Computed values

Crystal & Space group & System & experimental value & Method & Remark & Result \\
\hline
Ga$_2$SrTe$_4$ & Cccm, orthorhombic & - & - & DFT (LDA) & doubtful: it includes the strain energy of another functional's geometry & energy of formation -0.71 eV per atom \\
Ca5Ir3S12 & P-62m & +0.8% uniaxial strain along [1-100] & - & DFT-r2SCAN & - & volume 20.4 Å³ per atom \\
C$_4$Cl$_6$Ge$_2$O$_4$Ru & P2$_1$/c, monoclinic & P = 2 GPa & C4Cl6Ge2O4Ru (P21/c) at ambient pressure: volume = 22.58 Å³/atom (diffraction) & r2SCAN+D3(BJ) & - & volume 19.1 Å³ per atom \\
CuAl2O4 & Fd-3m & +1% uniaxial strain along [111] & - & DFT-HSE06 & doubtful: the run may have ended in a false, metastable or unconverged electronic or spin state & calculated band gap 0.00 eV \\
BaZnPb6 & P4/mmm & - & - & DFT-r2SCAN & - & volume 33.4 Å³ per atom \\
SnCoIrMn & F$\bar{4}$3m, cubic & - & - & MS0 & - & calculated band gap 0.00 eV \\
Mg3Pd4Ga2 & P-3m1 & - & - & revTPSS & - & density of states within about 0.2 eV of the Fermi level 0.367 states/eV per atom \\
Zn$_3$Ti$_5$ & Cmmm, orthorhombic & - & - & DFT (LDA) & - & density of states within about 0.2 eV of the Fermi level 1.059 states/eV per atom \\
Nb$_2$VCr$_2$N$_5$ & P1, triclinic & P1 ordering & - & DFT-PBEsol & doubtful & volume 9.4 Å³ per atom \\
SiSn & I$\bar{4}$, tetragonal & - & - & BEEF-vdW & - & volume 27.8 Å³ per atom \\
Ge$_2$Bi$_2$Te$_5$ & P1, triclinic & P1 configuration, 61% heteroatomic pairs & - & DFT-r2SCAN & - & energy relative to the Cm order 1.691 meV/atom \\
Zn$_2$Rh$_3$Sb & P$\bar{3}$m1, trigonal & -1.6% strain applied along the [11$\bar{2}$0] axis & - & DFT-PBEsol & - & density of states within about 0.2 eV of the Fermi level 0.410 states/eV per atom \\